DFT results

NbSiC2 in R3m; PET-OMat-S (machine-learned potential) (remark: without LO-TO splitting); top zone-centre optical mode 702 cm-1
PbCrO3 in Pm-3m; PBEsol+U (remark: not the ground state); DOS within ~0.2 eV of E_F 0.458 states/eV per atom; spin polarization near E_F 95.73 %; maximum site-projected spin moment 2.285 μ_B; vs observed: ordered moment 1.9 μB (for Cr, 4.2 K)
HfZrSe4 in I-4m2, -1.5% uniaxial strain along [001]; PBEsol; lowest optical-branch frequency at the BZ center (negative for an imaginary mode) 27.57 cm-1
ordered GaP0.5As0.5 in P3m1; HSE06@PBE; calculated minimum direct band gap 1.618 eV; vs observed: GaP0.5As0.5 (alloy, F-43m): smallest direct gap 2.04 eV (polycrystal, 1e+17 carriers per cm³, 300 K, electroreflectance)
ZnSe in P6222; GW (G0W0 from PBE); calculated minimum direct band gap 1.599 eV; vs observed: ZnSe (F-43m): band gap 2.82 eV
NaAgH2S2 in Pccm; mBJ; calculated band gap 3.81 eV
CuAu-I ordered In0.5Ga0.5As in P-4m2; HSE06; calculated minimum direct band gap 0.412 eV; vs observed: In0.5Ga0.5As (alloy, F-43m): band gap 0.72 eV (polycrystal, 300 K, direct, n = 5e16 to 2.5e18 cm-3, photoconductivity)
In6Se5S, two-dimensional crystal, -1% biaxial strain in its plane; MS2; ionisation energy 6.20 eV
Ga5AlP6 in Pm; WC (remark: doubtful: it includes the strain energy of another functional's geometry); formation enthalpy -0.42 eV atom⁻¹
AgF in P63/mmc; PBEsol (remark: doubtful); DOS within ~0.2 eV of E_F 0.141 states/eV per atom
Co2Pd in Immm, -1.5% biaxial strain in the (001) plane; MEAM (force field); average volume per atom 12.3 Å³/atom
Ca2OsH6 in Fm-3m, +2% biaxial strain in the (110) plane, other dimensions held; PBEsol; avg. NN distance r_NN 1.898 angstrom; shortest Ca–neighbor distance in the first coordination shell 2.529 angstrom; maximum distance from Ca to its first-shell neighbors 2.579 angstrom
ordered Ta0.5Nb0.5As0.5P0.5 in Pc, -0.8% biaxial strain in the (010) plane; MACE-MPA-0 (machine-learned potential); average volume per atom 16.3 Å³/atom
rock-salt AlN, +1% uniaxial strain along [111]; B3LYP; calculated band gap 6.21 eV; vs observed: unstrained AlN (adamantine, P63mc): band gap 6.2 eV (300 K)
In2GaP2Bi in P3m1; PBEsol; average volume per atom 27.3 Å³/atom
Ga6P5As in P3m1; PBE (remark: doubtful: it includes the strain energy of another functional's geometry); formation enthalpy -0.40 eV atom⁻¹
NbO in Pm-3m, -2% biaxial strain in the (001) plane; PBE (remark: without LO-TO splitting); top zone-centre optical mode 565 cm-1
BiTaSe4 in Cm, +2% biaxial strain in the (100) plane, other dimensions held; PBE+D3(BJ); DOS within ~0.2 eV of E_F 0.338 states/eV per atom; strain energy per atom 7.251 meV per atom; direction-averaged in-plane stress σ_ip (positive for tension) 2.353 GPa
ordered Sn0.2Si0.8C in P3m1, +1% uniaxial strain along [0001]; HSE06@PBE; calculated band gap 1.75 eV
B12PbSn in P4/mmm; LDA (remark: doubtful); directionally averaged hole effective mass (harmonic mean) 0.414 m0
GeBi3SbS7 in P3m1; r2SCAN; conduction-band effective mass 0.25 m0
ordered Sc0.5Ga0.5N in R-3m; GW (G0W0 from PBE); calculated band gap 2.67 eV
alpha-quartz SiO2 in P3221, +2.4% biaxial strain in the (10-10) plane; PBE; average volume per atom 14.0 Å³/atom; vs observed: unstrained SiO2 (P3221): volume 12.56 Å³/atom (diffraction)
TaSi3C4 in P3m1, +0.8% uniaxial strain along [11-20]; PBEsol; c lattice constant 21.11 angstrom; density ρ 5.750 g/cc; avg. NN distance r_NN 1.928 angstrom; shortest Si–neighbor distance in the first coordination shell 1.892 angstrom; maximum distance from Si to its first-shell neighbors 1.919 angstrom; strain averaged over the two transverse directions -0.155 %
PbSi4C5 in P3m1; GFN1-xTB (tight binding); calculated minimum direct band gap 2.293 eV
ordered W0.5Mo0.5S0.5Te1.5 in P3m1, +1% uniaxial strain along [1-100]; rVV10; cell length a 3.517 angstrom; c lattice constant 13.79 angstrom; density ρ 7.857 g/cc; avg. NN distance r_NN 2.664 angstrom; shortest Mo–neighbor distance in the first coordination shell 2.744 angstrom; maximum distance from Mo to its first-shell neighbors 2.756 angstrom
ordered Mg0.75Zn0.25Se in Pm-3m; SevenNet-0 (machine-learned potential); formation enthalpy -1.01 eV atom⁻¹
CsLiCoF4 in P4/mmm, at 4.5 GPa; PBE (remark: doubtful); average volume per atom 15.2 Å³/atom
ordered Al0.5In0.5 in P-6m2; PBEsol; DOS within ~0.2 eV of E_F 0.449 states/eV per atom
CdTiSb2 in P3m1; SCAN (remark: doubtful); DOS within ~0.2 eV of E_F 0.343 states/eV per atom
Sr2CaMoO6 in Fm-3m, at 3 GPa; PET-OMat-S (machine-learned potential); average volume per atom 14.1 Å³/atom; vs observed: Sr2CaMoO6 (P21/c) at ambient pressure: volume 13.79 Å³/atom (diffraction)
YSc2In2N5 in Imm2, -1% biaxial strain in the (001) plane; MACE-MPA-0 (machine-learned potential); average volume per atom 12.6 Å³/atom